Simulation summary

Within r2SCAN, As2 Cs1 K1 Sn2 in P3m1 is found to have a bulk modulus B of 28 GPa.

Within PET-OMat-S (machine-learned potential), Cu2 S3 Si1 Te1 Zn1 in Cc is found to have a bulk modulus B of 64 GPa.

In experiments on unstrained MgGeO3 (perovskite, Pnma), the bulk modulus is 229 GPa. magnesium metagermanate (MgGeO₃) in Pnma (in the MgSiO₃ lattice) was studied in PBEsol, where its bulk modulus B equals 329 GPa.

Within PBEsol, As1 C4 Hf1 Zr7 in R3m is found to have a bulk modulus B of 131 GPa.

Experimentally, SiC (zinc blende (3C, beta), F-43m) has a bulk modulus of 225 GPa (quoted earlier experiment). silicon carbide (SiC) in I4̄ was studied in PET-OMAD-S (machine-learned potential), where its bulk modulus B equals 192 GPa.

Within optPBE-vdW, Ir5Ag in P4/mmm (on the lattice of Ir5Cu) is found to have a bulk modulus B of 353 GPa.

Al4 As1 N1 P2 in P3m1 was studied in MACE-MPA-0 (machine-learned potential), where its bulk modulus B equals 94 GPa.

Al4 As1 In1 P4 in I4̄ was studied in r2SCAN, where its bulk modulus B equals 83 GPa.

Mg2 Pb1 Se1 Te4 Zn2 in Cm was studied in PET-OMat-S+D3(BJ) (machine-learned potential), where its bulk modulus B equals 40 GPa.

Al3 La1 Ni4 in R3̄m was studied in PET-OMat-S (machine-learned potential), where its bulk modulus B equals 107 GPa.

Within r2SCAN, Ag8Sn in I4/mmm is found to have a bulk modulus B of 97 GPa.

Al2 As2 In1 Sb1 in Cm was studied in PBEsol, where its bulk modulus B equals 60 GPa.

Al2 Ir2 Ni1 Si1 Ti3 in Amm2 was studied in SevenNet-l3i5 (machine-learned potential), where its bulk modulus B equals 187 GPa.

Within PBEsol, Li1 P1 Sr1 in P6₃/mmc is found to have a bulk modulus B of 48 GPa.

Within SevenNet-l3i5 (machine-learned potential), Bi1 Ni6 Sc1 in P4/mmm is found to have a bulk modulus B of 147 GPa.

Experiment gives TiC (Fm-3m) a bulk modulus of 242 GPa (cubic, polycrystal, 293 K). Within PET-MAD-S 1.6 (machine-learned potential), rock-salt titanium carbide is found to have a bulk modulus B of 247 GPa.

Fe2AgMg3 in P4/mmm was studied in EAM (force field), where its bulk modulus B equals 98 GPa.

Mn2 Na2 Ni1 O6 in R3 was studied in PET-OMat-S+D3(BJ) (machine-learned potential), where its bulk modulus B equals 98 GPa.

Within PET-OMAD-S (machine-learned potential), In7P6Sb in Cm is found to have a bulk modulus B of 60 GPa.

Hf5 Ta4 Ti1 in P4/mmm was studied in r2SCAN, where its bulk modulus B equals 129 GPa.

Within PET-OMat-S (machine-learned potential), Be3ZnSTe3 in R3m is found to have a bulk modulus B of 57 GPa.

Fe1 Ta1 Ti2 in P4/mmm was studied in MACE-MPA-0 (machine-learned potential), where its bulk modulus B equals 156 GPa.

Within SevenNet-l3i5 (machine-learned potential), Ge2 Pd3 Si1 Ti3 in Imm2 is found to have a bulk modulus B of 132 GPa.

Within MACE-MPA-0 (machine-learned potential), NiAu6Al in P4/mmm is found to have a bulk modulus B of 136 GPa.

Within LDA, Ca3ZnO in Pm-3m is found to have a bulk modulus B of 53 GPa.

Within AM05, Be4 Fe1 Ge1 in F4̄3m (in the Be₄FeSi lattice) is found to have a bulk modulus B of 211 GPa.

Al4 Au1 Ni1 Sr2 in Amm2 was studied in MACE-MPA-0 (machine-learned potential), where its bulk modulus B equals 57 GPa.

O1 Pt3 Zr1 in Pm3̄m was studied in vdW-DF2, where its bulk modulus B equals 144 GPa.

Within r2SCAN, Al4 As1 Ga2 Sb5 in Pmm2 is found to have a bulk modulus B of 58 GPa.

Within r2SCAN, La1 O4 W1 in Cmmm is found to have a bulk modulus B of 174 GPa.

Within PBEsol, Cd1 Hf1 N2 in I4₁/amd is found to have a bulk modulus B of 191 GPa.

Al1 La1 Pt1 in C2/m was studied in MACE-MPA-0 (machine-learned potential), where its bulk modulus B equals 70 GPa.